r²SCAN+rVV10 predicts that a free-standing (010) film of 6 cation layers cut from non-polar orthorhombic (Pbcn) HfO2 (indexed on a 4.9 × 5.7 × 5.2 Å cell, bare) (remark: not checked against measurements; the k-mesh can miss a band edge) has an electron affinity (from the bulk band edge, mean of both faces) of 2.45 eV.
r²SCAN+rVV10 predicts that the reaction Si-H + HF → Si-F + H2 of one molecule with one Si-H bond in hydrogenated silicon nitride glass (SiN:H, H atomic fraction 20%) represented by Si<sub>44</sub>N<sub>62</sub>H<sub>26</sub> (at one 1.48 Å bond picked for a low transition state, with the attacked Si bonded to H at 1.48, N at 1.71, N at 1.76 and N at 1.79 Å, and the leaving H to 1 Si) (remark: this method missed its lab check on reaction energies; the glass is a bond-switching model) has a free energy of reaction (each gas at 1 bar, with the by-product removed to the gas, 25 °C) of -1.58 eV, a free energy of reaction (each gas at 1 bar, with the by-product removed to the gas, 400 °C) of -1.49 eV and a free energy of reaction (each gas at 1 bar, with the by-product removed to the gas, 900 °C) of -1.41 eV.
rev-vdW-DF2//r²SCAN+rVV10 predicts that the reaction Si(NCO)4 → Si(NCO)3* + NCO* on clean Mo(110) (1.12 nm² cell) (remark: r2SCAN+rVV10 missed its lab check on barriers) has an activation barrier (from the adsorbed state) of 0.92 eV and a transition-state energy (relative to the separated reactants) of -3.75 eV.
In the lab, LuH2 (Fm-3m) shows a = 5.033 Å (cubic fluorite-type, powder). RPBE predicts that fluorite-type lutetium dihydride (Fm-3m) has a lattice constant a of 5.066 Å.
r²SCAN gives an O atom (of a hydroxyl; neighbours Ga at 1.87 Å (which has 5 O), In at 2.10 Å (6 O); H at 0.995 Å; 1.0 Å from the defect) at interstitial H (charge +1; as a hydroxyl; nearest metals Ga at 2.3 Å, In at 2.6 Å, Ga at 2.6 Å, Zn at 2.7 Å and Ga at 2.9 Å) in InGaZnO<sub>4</sub> in the amorphous phase (remark: such values missed their lab check; a learned potential made the glass) a quadrupole coupling C_Q of ¹⁷O of 5.99 MHz and a field-gradient asymmetry η of 0.66.
rev-vdW-DF2//r²SCAN+rVV10 gives the reaction MoO2Cl2 → MoOCl2* + O* at a full inhibitor layer of 3-hexyne (bound by hexyne → C6H9* + ½ H2; 3.4 per nm²) on clean W(110) (1.48 nm² cell) (remark: not checked against measurements) a reaction energy (from the separated reactants to the adsorbed products) of -2.80 eV.
r²SCAN on HSE06 geometries predicts that a nitrogen–silicon defect pair (N<sub>O</sub>–Si<sub>In</sub>) in bixbyite diindium trioxide (Ia-3) (charge +3, spin 1/2, on the In site with 6 O at a mean 2.19 Å, about C1 symmetry, nucleus: In with 5 O at 2.12 to 2.15 Å, 3.0 Å from the atom with the most spin) (remark: the isotropic part lacks core polarization) has an isotropic ¹¹⁵In hyperfine coupling a of -19.0 MHz and an axial ¹¹⁵In hyperfine coupling b (A∥ = a + 2b) of 0.61 MHz.
ωB97M-V//ωB97X-D3(BJ) predicts that gaseous CaH2 (name: calcium dihydride) has a Ca 4s share of the extra electron's orbital in the relaxed anion of 41 %, a H 1s share of the extra electron's orbital in the relaxed anion of 14 %, a share of the extra electron's orbital in the relaxed anion that lies outside the free atoms' occupied shells of 45 % and a root-mean-square radius of the extra electron's orbital in the relaxed anion of 3.2 Å.
rev-vdW-DF2 gives adsorbed TiI3 on the Si termination of C49-TiSi2(021) (indexed with a < c < b) (remark: this method missed its lab check) an adsorption energy (negative if bound) of -3.08 eV and a formation energy (against Ti(s), HI(g) and H2(g)) of -5.47 eV.
harmonic transition-state theory on RPBE//rev-vdW-DF2 predicts that the dissociation of adsorbed BH<sub>2</sub>Cl into adsorbed BHCl and H on Rh(211) has a log10 of the backward rate constant in s⁻¹ (300 °C, per site at unit coverages) of 9.7 and a log10 of the reaction probability per collision from the gas (300 °C) of 0.0.
LAK with a full core hole on r²SCAN geometries predicts that an O atom (of a hydroxyl; neighbours Ga at 1.93 Å (which has 4 O), In at 2.23 Å (6 O); H at 0.980 Å; 0.98 Å from the defect) at interstitial H (charge +1; as a hydroxyl; nearest metals Ga at 2.5 Å, In at 2.7 Å, Ga at 2.9 Å, Ga at 3.2 Å and In at 3.2 Å) in amorphous In-Ga oxide (In:Ga = 3:1) (1 eV broadening, energy scale calibrated to ZnO's measured peak) (remark: such values missed their lab check; a learned potential made the glass) has an onset of the O K-edge absorption (where the cross-section reaches 0.25 Mb) of 533.87 eV, a centroid of the O K-edge absorption (over 528 to 548 eV) of 539.17 eV and a peak energy of the O K-edge absorption (the only peak) of 536.4 eV.
r²SCAN+rVV10 predicts that the etch step *RuO3 + *F → RuO3F(g) (the Ru is an adatom, and takes F from the terrace) on Ru(0001) bearing 1.0 terrace F per nm² (1.01 nm² cell) (remark: not checked against measurements; a structure isn't fully relaxed; other bonds change too) has a reaction energy (to the adsorbed products, before desorption) of 0.27 eV.